{"compound": "InN4Sc2Y", "space_group": "P4mm", "method": "PBEsol on HSE06 bands + spin-orbit coupling", "electron mobility at 300 K (mean over directions) [cm²/(V s)]": 215.5, "electron mobility at 300 K (in the basal plane) [cm²/(V s)]": 323.0, "electron mobility at 300 K (along c) [cm²/(V s)]": 0.325, "hole mobility at 300 K (mean over directions) [cm²/(V s)]": 119.4, "hole mobility at 300 K (in the basal plane) [cm²/(V s)]": 173.3, "hole mobility at 300 K (along c) [cm²/(V s)]": 11.57}
{"compound": "SrSn2Te3", "space_group": "P-3m1", "method": "PBEsol on HSE06 bands + spin-orbit coupling", "electron mobility at 300 K (mean over directions) [cm²/(V s)]": 210.6, "electron mobility at 300 K (in the basal plane) [cm²/(V s)]": 272.6, "electron mobility at 300 K (along c) [cm²/(V s)]": 86.66, "hole mobility at 300 K (mean over directions) [cm²/(V s)]": 228.4, "hole mobility at 300 K (in the basal plane) [cm²/(V s)]": 278.1, "hole mobility at 300 K (along c) [cm²/(V s)]": 129.0}
{"compound": "antiperovskite HLi3Se", "method": "PBEsol on HSE06 bands + spin-orbit coupling", "electron mobility at 300 K (mean over directions) [cm²/(V s)]": 96.29, "hole mobility at 300 K (mean over directions) [cm²/(V s)]": 56.46}
{"compound": "ordered Ga0.5Al0.5N", "space_group": "Pmc21", "system": "-2% biaxial strain in the (001) plane", "method": "PBEsol on HSE06 bands + spin-orbit coupling", "electron mobility at 300 K (mean over directions) [cm²/(V s)]": 924.5, "electron mobility at 300 K (in the strained plane, on average) [cm²/(V s)]": 939.2, "electron mobility at 300 K (normal to the strained plane) [cm²/(V s)]": 895.2, "hole mobility at 300 K (mean over directions) [cm²/(V s)]": 49.33, "hole mobility at 300 K (in the strained plane, on average) [cm²/(V s)]": 61.26, "hole mobility at 300 K (normal to the strained plane) [cm²/(V s)]": 25.48, "expt.": "Ga0.5Al0.5N (alloy, P63mc): electron mobility = 74 cm²/(V s) (film, 4.4e+18 carriers per cm³, n-type, Si-In co-doped); Ga0.5Al0.5N (alloy, wurtzite, P63mc): hole mobility = 2.7 cm²/(V s) (film, 2.2e+17 carriers per cm³, p-type, Mg-doped, on AlN/sapphire template)"}
{"compound": "magnesium silicide (Mg2Si)", "space_group": "Fm-3m", "method": "PBEsol on HSE06 bands + spin-orbit coupling", "electron mobility at 300 K (mean over directions) [cm²/(V s)]": 557.9, "electron mobility at 300 K (in the strained plane, on average) [cm²/(V s)]": 557.9, "electron mobility at 300 K (normal to the strained plane) [cm²/(V s)]": 557.9, "hole mobility at 300 K (mean over directions) [cm²/(V s)]": 166.5, "hole mobility at 300 K (in the strained plane, on average) [cm²/(V s)]": 166.5, "hole mobility at 300 K (normal to the strained plane) [cm²/(V s)]": 166.5, "expt.": "electron mobility = 400 cm²/(V s) (antifluorite), hole mobility = 70 cm²/(V s) (antifluorite, 298 K)"}
{"compound": "4H-tin disulfide", "space_group": "P63mc", "system": "+3.38% shear strain between [1-100] and [0001]", "method": "PBEsol on HSE06 bands + spin-orbit coupling", "electron mobility at 300 K (mean over directions) [cm²/(V s)]": 87.51, "expt.": "unstrained SnS2 (P-3m1): electron mobility = 51.5 cm²/(V s) (295 K, Hall mobility, highest value in a review's table)"}
{"compound": "silicon carbide (SiC)", "space_group": "P42/mnm", "system": "-1.6% biaxial strain in the (001) plane", "method": "PBEsol on HSE06 bands + spin-orbit coupling", "electron mobility at 300 K (mean over directions) [cm²/(V s)]": 1729, "electron mobility at 300 K (in the strained plane, on average) [cm²/(V s)]": 1944, "expt.": "unstrained SiC (4H, P63mc): electron mobility = 980 cm²/(V s) (298 K)"}
{"compound": "AlBN2", "space_group": "P-4m2", "system": "at 2 GPa", "method": "PBEsol on HSE06 bands + spin-orbit coupling", "electron mobility at 300 K (mean over directions) [cm²/(V s)]": 464.9, "electron mobility at 300 K (in the basal plane) [cm²/(V s)]": 466.1, "electron mobility at 300 K (along c) [cm²/(V s)]": 462.6}
{"compound": "ordered Si0.5Ge0.25Sn0.25", "space_group": "Fmm2", "method": "PBEsol on HSE06 bands + spin-orbit coupling", "remark": "doubtful", "electron mobility at 300 K (mean over directions) [cm²/(V s)]": 4472}
{"compound": "ordered Ga0.25Al0.75N", "space_group": "R-3m", "system": "-2% biaxial strain in the (0001) plane", "method": "PBEsol on HSE06 bands + spin-orbit coupling", "electron mobility at 300 K (mean over directions) [cm²/(V s)]": 471.7, "electron mobility at 300 K (in the strained plane, on average) [cm²/(V s)]": 451.1, "electron mobility at 300 K (normal to the strained plane) [cm²/(V s)]": 512.8, "expt.": "Ga0.25Al0.75N (alloy, P63mc): electron mobility = 21.1 cm²/(V s) (film, 9.5e+18 carriers per cm³, n-type, Si-doped)"}
{"compound": "AlAsSiSe", "space_group": "P3m1", "method": "PBEsol on HSE06 bands + spin-orbit coupling", "electron mobility at 300 K (mean over directions) [cm²/(V s)]": 66.01, "electron mobility at 300 K (in the basal plane) [cm²/(V s)]": 55.81, "electron mobility at 300 K (along c) [cm²/(V s)]": 86.40, "hole mobility at 300 K (mean over directions) [cm²/(V s)]": 164.2, "hole mobility at 300 K (in the basal plane) [cm²/(V s)]": 54.61, "hole mobility at 300 K (along c) [cm²/(V s)]": 383.3}
{"compound": "2H-tungsten diselenide", "system": "at 1.5 GPa", "method": "PBEsol on HSE06 bands + spin-orbit coupling", "remark": "doubtful", "electron mobility at 300 K (mean over directions) [cm²/(V s)]": 247.5, "electron mobility at 300 K (in the basal plane) [cm²/(V s)]": 242.2, "electron mobility at 300 K (along c) [cm²/(V s)]": 258.1, "expt.": "WSe2 (P63/mmc) at ambient pressure: electron mobility = 100 cm²/(V s); WSe2 (layered dichalcogenide, P63/mmc) at ambient pressure: electron mobility = 100 cm²/(V s) (in the basal plane, approximate)"}